First-principles data

rhombohedral LiSnAs (R-3m) / MACE-MPA-0 (machine-learned potential) (remark: doubtful: it includes the strain energy of another functional's geometry) / formation energy -0.37 eV per atom
cubic TiCoCuSn (F-43m) / vdW-DF2 / shear modulus (Hill average) 17.81 GPa / Young's modulus (Hill average) 50.91 GPa / elastic constant C11 127.0 GPa / elastic constant C12 115.7 GPa / elastic constant C44 36.59 GPa / Poisson's ratio (Hill average) 0.429
tetragonal BaCuZnGa2 (I-4m2) / rMS-RPBEl / formation energy -0.28 eV per atom
cubic diamond (carbon), (110) in-plane biaxial strain of +1.2% / AIREBO (force field) / volume 5.8 Å³ per atom; vs lab value: unstrained C (Fd-3m): volume 5.67 Å³/atom (293 K, diffraction)
InGaB2P4 (Amm2) / GGA-PBEsol / bulk modulus 107 GPa
tetragonal ordered W0.5Mo1.5Nb (P4/mmm) / GGA-PBEsol / resistivity times mean free path, ρλ (in the basal plane) 7.123 10⁻¹⁶ Ω m² / resistivity times mean free path, ρλ (along c) 8.379 10⁻¹⁶ Ω m² / Poisson's ratio (Hill average) 0.318 / longitudinal speed of sound in a polycrystal 5.886 km/s / transverse speed of sound in a polycrystal 3.044 km/s / elastic Debye temperature 402.3 K
Au4SnSb (P4/mmm) / HSE06 hybrid DFT / formation energy 0.01 eV per atom
tetragonal Cu3Zn (I4/mmm) / DFT-LDA / volume 11.4 Å³ per atom
YPtAuAg (I-4m2) / MS-PBEl / formation energy -0.66 eV per atom
orthorhombic AlScZr2 (Pmm2) / GGA-PBEsol / density of states within about 0.2 eV of the Fermi level 1.164 states/eV per atom / mean Fermi velocity 2.359 10⁵ m/s / shear modulus (Hill average) 38.23 GPa / Young's modulus (Hill average) 99.95 GPa / Drude plasma energy (mean over directions) 3.477 eV / resistivity times mean free path, ρλ (mean over directions) 11.91 10⁻¹⁶ Ω m²
monoclinic ordered GeS0.5Se1.5 (Pm) / DFT-LDA / computed band gap 0.00 eV
orthorhombic aluminum tetraoxycarbide (Cmc2_1) / DFT-LDA / volume 12.1 Å³ per atom; vs lab value: volume 12.46 Å³/atom (diffraction)